Simulation summary

| crystal | symmetry | measured | method | remark | result |
|---|---|---|---|---|---|
| bertrandite (Be4Si2O7(OH)2) | - | bulk modulus = 70 GPa (bertrandite, single crystal, isothermal, static compression) | r²SCAN+rVV10 | - | B0 75 GPa |
| CdI2-type cobalt bromide | - | bulk modulus = 24.9 GPa | PBE0 | - | B0 10 GPa |
| orthorhombic LuNi | Pnma, no. 62 | - | DFT (LDA) | - | lattice parameter a 6.652 Å; b 4.014 Å; cell parameter along the c axis 5.141 Å |
| nickel(II) orthosilicate spinel | - | bulk modulus = 214 GPa (spinel (γ), 298 K, isothermal, K0' set to 4.0, X-ray diffraction) | r²SCAN+D4 | - | B0 237 GPa |
| tetragonal strontium copper oxychloride (Sr2CuO2Cl2) | I4/mmm, no. 139 | - | r²SCAN+U | in its own antiferromagnetic order | total magnetic moment per atom 0.0 μ_B/atom |
| delta-molybdenum mononitride | P63mc, no. 186 | - | revTPSS | - | total magnetic moment per atom 0.0 μ_B/atom |
| RbSc(SeO3)2 | P63mc | optical gap = 4.9 eV (298 K, UV-vis diffuse reflectance) | revPBE | - | calculated Eg 4.1 eV |
| orthorhombic indium vanadate | - | volume = 13.53 Å³/atom (diffraction) | vdW-DF-cx | - | mean atomic volume 14 Å^3/atom |